DFT results

Within non-SCC DFTB (tight binding), beta-quartz SiO₂ (uniaxial [112̄0] strain of +1%) is found to have a mean atomic volume of 13.1 Å³ per atom. When unstrained SiO2 (P6222) is measured, the volume is 13.23 Å³/atom (diffraction). Within DFT (PBEsol), Cd3Se2Te in Cmc21 (-1.2% uniaxial strain along [100]) is found to have an energy relative to the unstrained structure of 0.564 meV/atom and an axial stress under uniaxial loading (tensile positive) of -0.503 GPa. Ti3NiSi4 in Pm was studied in DFT (LDA), where its mean atomic volume equals 13.4 Å³ per atom. HfMoO5 in Cm (Cm order with 71% unlike pairs) was studied in PET-MAD-S 1.6 (machine-learned potential), where its K_0 equals 110 GPa. Within DFT (PBEsol), a sheet of GeSe (+1.5% biaxial strain in its plane) is found to have an E_vac − E_VBM of 4.52 eV. Within DFT (PBE), cubic Ti₂C (+3% biaxial strain in (001), no Poisson relaxation) is found to have a DOS within ~0.4 eV of E_F of 0.570 states/eV per atom, an energy relative to the unstrained structure of 21.45 meV/atom and a mean in-plane stress (negative in compression) of 8.114 GPa. Within GFN1-xTB (tight binding), hexagonal BP in P6̄m2 is found to have a hole effective mass (harmonic mean over directions) of 0.305 mₑ. Within MACE-MPA-0 (machine-learned potential), rhombohedral SnPbGe₂ in R3m (uniaxial [0001] strain of +0.5%) is found to have an energy relative to the unstrained structure of 0.116 meV/atom and an axial stress under uniaxial loading (tensile positive) of 0.246 GPa. tetragonal Ca₂TiSnO₆ in P4/mmm was studied in DFT (r2SCAN), where its mean atomic volume equals 12.2 Å³ per atom. 2H-WSe₂ in P6₃/mmc (-1.5% equibiaxial strain in (0001)) was studied in PBE+D3(BJ), where its static dielectric constant κ equals 13.3. Measurements on unstrained WSe2 (P63/mmc) find a static permittivity of 9 (along c). Within vdW-DF-cx, tetragonal KBiO₂ in P4mm (remark: doubtful: it includes the strain energy of another functional's geometry) is found to have a ΔH_f of -1.30 eV atom⁻¹. CdCu3O4 in Cm was studied in DFT (PBE) (remark: doubtful: it includes the strain energy of another functional's geometry), where its ΔH_f equals -0.48 eV atom⁻¹.